Simulation summary

At the DFT-PBEsol level, La5N4As in Immm shows a density of states N(E) averaged over approximately EF ± 0.2 eV of 0.113 states/eV per atom.

At the DFT-PBEsol level, cubic RhCu7 in Fm-3m shows an average volume per atom of 12 Å^3/atom.

At the DFT (LDA) level, tetragonal Y6In3O2 in I4/mmm (remark: doubtful: it includes the strain energy of another functional's geometry) shows an enthalpy of formation of -1.5 eV atom⁻¹.

At the rVV10 level, trigonal Mo2Pt2S5Te3 in P3m1 shows an average volume per atom of 22 Å^3/atom.

At the DFT-r2SCAN level, a free-standing 2D crystal of zirconium triselenide (both in-plane lattice constants changed by +1.2%) shows an E_vac − E_VBM of 5.7 eV.

According to DFT-r2SCAN, rhombohedral Zr4Ru2NiGa in R-3m (+1.6% uniaxial deformation along [0001]) has a density of states N(E) averaged over approximately EF ± 0.2 eV of 0.741 states/eV per atom, an energy relative to the unstrained structure of 1.367 meV/atom and a uniaxial stress (+ tensile, − compressive) of 1.558 GPa.

According to DFT-HSE06, tetragonal Cs2InH5 in P4/mmm (-1% uniaxial deformation along [110]) has an average volume per atom of 22 Å^3/atom.

At the HSEsol level, purple gold (AuAl2) (+1% (111) biaxial strain) shows a density of states N(E) averaged over approximately EF ± 0.2 eV of 0.261 states/eV per atom and a mean carrier speed at the Fermi energy of 12.57 10⁵ m/s.

According to PBEsol+DMFT, tetragonal Cr7Ir in P4/mmm has a long-time d-shell moment in the paramagnet (maximum over sites) of 0.299 Bohr magnetons, a largest unscreened (instantaneous) d-shell local moment of 2.017 Bohr magnetons and a quasiparticle mass enhancement of 1.295.

According to optB86b-vdW, monoclinic Nb3WCo2Si4 in C2 has a calculated bandgap of 0.0 eV.

At the DFT-HSE06 level, CuGaO2 in Pna21 shows a calculated minimum direct band gap of 1.280 eV and a median energy of optical transitions of 6.897 eV. Experimentally, it has a band gap of 1.47 eV (powder, diffuse reflectance absorption edge).

According to DFT-PBEsol, triclinic In4ZrTe4 in P-1 (+2% uniaxial deformation along [001]) has a mean lateral strain ε_lat of -0.451 %.